First-principles data

Formula & Symmetry & Case & lab value & Theory & Atomic volume [Å3/atom] \\
\hline
TaWAs$_2$ & P2$_1$/c & 2/2 superlattice & - & r2SCAN & 17.1 \\
YLu & P$\bar{3}$m1 & 4/4 superlattice & - & r2SCAN+SOC & 31.1 \\
Rh$_2$AlGa & R$\bar{3}$m & 2/2 superlattice & - & PET-MAD-S 1.6 (machine-learned potential) & 13.3 \\
indium(I) sulfide & R$\bar{3}$m & - & - & PET-MAD-S 1.6 (machine-learned potential) & 25.9 \\
Sc$_6$SiGeS$_4$ & Pmmm & 1/1 superlattice & - & HSE06 & 18.6 \\
Mg$_2$ScN & R$\bar{3}$m & - & - & PET-MAD-S 1.6 (machine-learned potential) & 17.5 \\
cerium(III) oxide & P$\bar{3}$m1 & - & Ce2O3 (P321): volume = 15.80 Å³/atom (diffraction) & r2SCAN & 15.3 \\
Cu2GeSTe2 & Imm2 & - & - & PET-OMat-S (machine-learned potential) & 24.4 \\
Pd4TeS & P-6m2 & 1 + 1 superlattice & - & optPBE-vdW & 18.5 \\
NbMoNi$_6$ & P$\bar{3}$m1 & 2/2 superlattice & - & SevenNet-l3i5 (machine-learned potential) & 12.1 \\
tetragonal silver gallium sulfide & - & - & volume = 21.30 Å³/atom (diffraction) & r2SCAN & 21.5 \\
Ir$_2$SnGe & P$\bar{6}$m2 & 1/1 superlattice & - & WC & 17.7 \\
Er$_2$BiSe & R$\bar{3}$m & - & - & PBEsol & 27.3 \\
Hf$_4$MnFeIr$_2$ & P4/nmm & 2/2 superlattice & - & PBEsol & 16.1 \\
SnAu & P6/mmm & 4/4 superlattice & SnAu (P63/mmc): volume = 22.35 Å³/atom (diffraction) & r2SCAN-L & 23.5 \\
CuCNSe & R3m & - & - & PBEsol & 19.1 \\